Computed values

Calculations on ordered FrLiHgTe0.5Se1.5 (C2, no. 5) with PBEsol yield a V/N of 29.5 Å^3/atom. Calculations on SiO2 (C2221, no. 20) (pressure: 4 GPa) with LDA yield a V/N of 12.5 Å^3/atom. Experimentally, SiO2 (C2221) at ambient pressure has a volume of 15.08 Å³/atom (diffraction). With mBEEF, we obtain for TiSi3C4 (P3m1, no. 156) (pressure: 5 GPa) a V/N of 10.7 Å^3/atom. With PET-OMAD-S+D3(BJ) (machine-learned potential), we obtain for TlSiS3 (P-31m, no. 162) (+1.5% biaxial strain parallel to (0001)) a V/N of 21.2 Å^3/atom. With r²SCAN, we obtain for TiFeNiSi2 (I-4m2) a V/N of 12.8 Å^3/atom. Calculations on Al6VNb (P4/mmm, no. 123) with PET-MAD-S 1.6 (machine-learned potential) yield a V/N of 15.1 Å^3/atom. Calculations on LuIn3GaN5 (R3m) with r2SCAN+rVV10 yield a V/N of 14.8 Å^3/atom. With r²SCAN, we obtain for PdCo2Si2 (P4/mbm, no. 127) a V/N of 11.5 Å^3/atom.